1. Mn<sub>2</sub>ScSi<sub>2</sub> (#139): PET-OMat-S (machine-learned potential) (remark: without LO-TO splitting) highest Γ-point phonon frequency 461 cm⁻¹
2. AlBP<sub>2</sub> (#160): PBEsol (remark: without LO-TO splitting) highest Γ-point phonon frequency 706 cm⁻¹
3. ordered Mg<sub>0.5</sub>Cd<sub>0.5</sub>Te (#115), +1.5% equibiaxial strain in (001): HSE06 theoretical band-gap energy 2.23 eV
4. MgSrS<sub>4</sub> (#23): PBEsol softest optical mode frequency at q = 0 (negative if unstable) 93.77 cm⁻¹, orientationally averaged electronic relative permittivity ε<sub>r</sub>,∞ 6.343, mean long-wavelength refractive index 2.518
5. Ca<sub>6</sub>Si<sub>2</sub>SO (#12): PBEsol (remark: doubtful) static ε<sub>r</sub> 29.2
6. AgScMnCl6 (P312), on the lattice of KScMnCl6: PBEsol largest local magnetic moment (spin contribution) 4.465 Bohr magnetons
7. Cd<sub>4</sub>SnS<sub>2</sub>Te<sub>3</sub> (#160): r2SCAN cell volume per atom 32.4 A^3/atom
8. LaAl (Pm-3m): PBEsol elastic tensor component C<sub>44</sub> 53.83 GPa, isotropic Poisson ratio (VRH) 0.252, longitudinal wave velocity of the polycrystalline aggregate 4.344 km/s, polycrystalline transverse sound velocity 2.500 km/s, Θ<sub>D</sub> (elastic) 277.6 K
9. GeSiC (#156), at p = 12 GPa: HSE12s cell volume per atom 12.8 A^3/atom
10. GaAl2N3 (P3m1), -1% uniaxial strain along [0001]: LDA (VWN) theoretical lowest direct band-gap energy E<sub>dir</sub> 3.131 eV; vs experiment: GaAl2N3 (alloy, P63mc): band gap = 4.87 eV (film, optical transmittance and reflectance)
11. AgCaSrP (#216): PBEsol cell volume per atom 24.0 A^3/atom
12. ordered VCoSi<sub>0.25</sub>Ge<sub>0.75</sub> (#215), at p = 16 GPa: SevenNet-0 (machine-learned potential) (remark: without LO-TO splitting) highest Γ-point phonon frequency 361 cm⁻¹